r2SCAN+U gives tetragonal cerium(III) vanadate in I4_1/amd a Ce spin moment of 0.91 Bohr magnetons.
Experimentally, In4Te3 (Pnnm) has a formation enthalpy of -235.5 kJ/mol (powder, 298.15 K, bomb calorimetry of the reaction with Te to InTe). GGA-PBE gives In4Te3 in Pnnm a ΔE_f of -0.28 eV per atom.
BEEF-vdW gives cubic sodium chlorate in P2_13 a theoretical electronic band gap of 5.74 eV.
Experimentally, BaIrO3 (Pm-3m) has a volume of 13.79 Å³/atom (diffraction). HSEsol predicts that cubic perovskite barium iridium trioxide has a V/N of 12.5 Å3/atom.
r2SCAN meta-GGA predicts that demicheleite-(Cl) (bismuth thiochloride) has an atomization energy per atom of 2.94 eV per atom.
In the lab, HgIn2Te4 (I-4) shows a volume of 33.81 Å³/atom (diffraction). GGA-PBE gives defect chalcopyrite HgIn2Te4 a V/N of 37.2 Å3/atom.
vdW-DF-cx predicts that PrPt in Pnma has a V/N of 23.9 Å3/atom.
When TlCl (Pm-3m) is measured, the electronic permittivity is 5.1 (square of refractive index). r2SCAN meta-GGA predicts that TlCl in Pm-3m (on the r2SCAN+D4 structure) has an ε_∞ of 4.97.